GGA-PBE gives ZrFe4Si2 (P42/mnm) a largest spin moment on one atom of 1.000 μB. PBE+U predicts that Mn2NiO3 (P-3m1) has a largest spin moment on one atom of 4.487 μB. PBE+U predicts that Li2CoGe2O6 (Fdd2) has a largest spin moment on one atom of 2.690 μB. optB88-vdW gives ordered MnS0.5Te0.5 (P3m1) a largest spin moment on one atom of 4.066 μB. As measured, H2NiO2 (beta, brucite type, P-3m1) at ambient pressure has an ordered moment of 2 μB (powder, for Ni, neutron diffraction). LDA+U predicts that H2NiO2 (P-3m1) (at 2 GPa) has a largest spin moment on one atom of 1.766 μB. GGA-PBE predicts that BaFeRhGe9 (C2/c) has a largest spin moment on one atom of 0.590 μB. Experimentally, CsVBr3 (CsNiCl3 type, P63/mmc) has an ordered moment of 1.8 μB (for V, extrapolated to 0 K, neutron diffraction). GGA-PBEsol gives CsVBr3 (P63/mmc) (FM state) a largest spin moment on one atom of 2.478 μB. In experiments on unstrained MnBr2 (CdI2 type, P-3m1), the ordered moment is 5 μB (for Mn). rVV10 predicts that MnBr2 (C2/m) ((001)-plane biaxial strain: +1.6%, cell clamped out of plane) has a largest spin moment on one atom of 4.400 μB, an energy relative to the unstrained cell of 3.077 meV/atom and a mean in-plane stress, positive in tension of 1.116 GPa. Measurements on unstrained MnNi3 (Pm-3m) find an ordered moment of 3.18 μB (for Mn, ordered alloy, average Mn moment). GGA-PBE predicts that MnNi3 (P4/mmm) (+1.6% uniaxial deformation along [001], cell otherwise fixed) has a largest spin moment on one atom of 2.979 μB, an energy relative to the unstrained cell of 2.113 meV/atom and a uniaxial stress, positive in tension of 3.751 GPa. revPBE gives NiHfO3 (R3c) a largest spin moment on one atom of 1.477 μB. r²SCAN gives CrTiN2 (P63/mmc) a largest spin moment on one atom of 2.505 μB. GGA-PBEsol predicts that CoTa2O6 (P42/mnm) (+1.5% uniaxial deformation along [100], cell otherwise fixed) has a largest spin moment on one atom of 2.557 μB, an energy relative to the unstrained cell of 1.751 meV/atom and a uniaxial stress, positive in tension of 3.762 GPa.